Simulation summary

- cubic BaTiO3 (Pm-3m): r2SCAN meta-GGA shear modulus of a randomly oriented polycrystal 119 GPa, polycrystalline elastic modulus E 293 GPa, ν (polycrystalline) 0.230, C11 315 GPa, C12 114 GPa, C13 114 GPa [measured: Young's modulus = 120 GPa (cubic, ceramic, above Tc), C11 = 214 GPa (cubic), C12 = 140 GPa (cubic); BaTiO3 (P4mm): Poisson's ratio = 0.34 (ceramic, 298 K, about 99% dense, ultrasonic); BaTiO3 (tetragonal, P4mm): shear modulus = 67 GPa (293 K, polycrystal average from single-crystal data)]
- zircon dysprosium vanadate: BLYP shear modulus of a randomly oriented polycrystal 49.3 GPa, polycrystalline elastic modulus E 130 GPa, ν (polycrystalline) 0.322, C11 219 GPa, C12 40.6 GPa, C13 78.9 GPa [measured: C11 = 242 GPa, C12 = 50 GPa]
- beta-silver(I) iodide: HSEsol shear modulus of a randomly oriented polycrystal 6.25 GPa, polycrystalline elastic modulus E 17.6 GPa, ν (polycrystalline) 0.407, C11 40.1 GPa, C12 27.8 GPa, C13 25.6 GPa [measured: shear modulus = 4.4 GPa (β), Young's modulus = 12 GPa (β), Poisson's ratio = 0.4 (β), C11 = 29.3 GPa (β, single crystal, 298 K, constant electric field), C12 = 21.3 GPa (295 K), C13 = 19.6 GPa (wurtzite, 298 K)]
- NaNO2 (Imm2): BLYP shear modulus of a randomly oriented polycrystal 11.2 GPa, polycrystalline elastic modulus E 28.8 GPa, ν (polycrystalline) 0.290, C11 27.7 GPa, C12 13.7 GPa, C13 12.1 GPa
- bütschliite K₂Ca(CO₃)₂: r2SCAN+D4 shear modulus of a randomly oriented polycrystal 24.1 GPa, polycrystalline elastic modulus E 63.0 GPa, ν (polycrystalline) 0.309, C11 133 GPa, C12 42.8 GPa, C13 34.2 GPa
- scheelite hafnium germanate: r2SCAN+rVV10 shear modulus of a randomly oriented polycrystal 106 GPa, polycrystalline elastic modulus E 278 GPa, ν (polycrystalline) 0.310, C11 450 GPa, C12 186 GPa, C13 148 GPa
- cubic nickel(II) oxide: r2SCAN+rVV10 shear modulus of a randomly oriented polycrystal 103 GPa, polycrystalline elastic modulus E 267 GPa, ν (polycrystalline) 0.301, C11 419 GPa, C12 126 GPa, C13 126 GPa [measured: shear modulus = 84 GPa (298 K, fully dense), Young's modulus = 220 GPa (298 K, fully dense), Poisson's ratio = 0.28 (single crystal, 298 K), C11 = 271 GPa (298 K, ultrasonic), C12 = 125 GPa (NaCl-type, 296 K)]
- CeCu2Si2 (I4/mmm): rev-vdW-DF2 shear modulus of a randomly oriented polycrystal 75.0 GPa, polycrystalline elastic modulus E 185 GPa, ν (polycrystalline) 0.236, C11 212 GPa, C12 52.5 GPa, C13 83.6 GPa
- szomolnokite (FeSO₄·H₂O) (C2/c, No. 15): MS2 shear modulus of a randomly oriented polycrystal 23.8 GPa, polycrystalline elastic modulus E 61.5 GPa, ν (polycrystalline) 0.290, C11 126 GPa, C12 59.3 GPa, C13 33.6 GPa
- α-iron(III) oxide: PBE+D3 shear modulus of a randomly oriented polycrystal 71.6 GPa, polycrystalline elastic modulus E 189 GPa, ν (polycrystalline) 0.320, C11 287 GPa, C12 136 GPa, C13 115 GPa [measured: shear modulus = 91 GPa, Young's modulus = 228 GPa (298 K), Poisson's ratio = 0.308 (hematite, polycrystal, 298 K, ultrasonic interferometry), C11 = 355.9 GPa (single crystal, 298 K, ultrasonic)]
- chalcopyrite cadmium germanium arsenide (I4̄2d, No. 122): r2SCAN meta-GGA shear modulus of a randomly oriented polycrystal 31.1 GPa, polycrystalline elastic modulus E 79.8 GPa, ν (polycrystalline) 0.283, C11 92.4 GPa, C12 46.2 GPa, C13 48.6 GPa [measured: shear modulus = 28 GPa, Young's modulus = 76.2 GPa, Poisson's ratio = 0.315, C11 = 98 GPa (single crystal), C12 = 59.6 GPa (tetragonal, single crystal, 298 K), C13 = 59.6 GPa (single crystal)]
- yttrium orthoaluminate perovskite: HSE06+D3 shear modulus of a randomly oriented polycrystal 133 GPa, polycrystalline elastic modulus E 332 GPa, ν (polycrystalline) 0.249, C11 332 GPa, C12 141 GPa, C13 141 GPa